Experiment gives unstrained LiLa2RuO6 (P21/c) a volume of 12.20 Å³/atom (diffraction). With PET-OMat-S (machine-learned potential), we obtain for LiLa$_2$RuO$_6$ (lithium lanthanum ruthenium oxide) [P2$_1$/c] (-0.75% biaxial strain in the (010) plane) an average volume per atom of 12.5 Å3/atom. Calculations on Ge$_2$As$_2$Te$_5$ [P-3m1] (+1% uniaxial strain along [11-20]) with HSE06@PBE yield a theoretical E$_g$^dir of 0.585 eV. With r2SCAN, we obtain for a 2D sheet of InS (indium sulfide) a conduction band minimum below the vacuum level of 4.56 eV. Calculations on SrGeTeS$_6$ [P-31m] with r2SCAN yield a ρ$_{calc}$ of 3.544 g/cm^3, an average distance from each atom to its closest neighbor of 2.514 Å, a cell length a of 6.289 Å and a c lattice constant of 13.14 Å.